Calculated properties

According to r2SCAN meta-GGA, the (210) surface plane of ZrW2 intermetallic (No. 227) has an E_surf of 3.28 J m⁻².
At the r2SCAN meta-GGA level, the (110) surface plane of Er4Pd3Cu intermetallic (No. 25) shows an E_surf of 1.23 J m⁻².
At the HSE06 hybrid DFT level, TlAsO3 (R-3) shows a minimum vertical separation between the two lowest conduction bands near the CBM (HSE06, up to 5 eV) of 0.68 eV.
According to r²SCAN+D4, 1T-molybdenum disulphide (No. 164) has a bulk modulus of 49 GPa. When MoS2 (P63/mmc) is measured, the bulk modulus is 53.4 GPa (powder, energy-dispersive synchrotron XRD in a diamond anvil cell).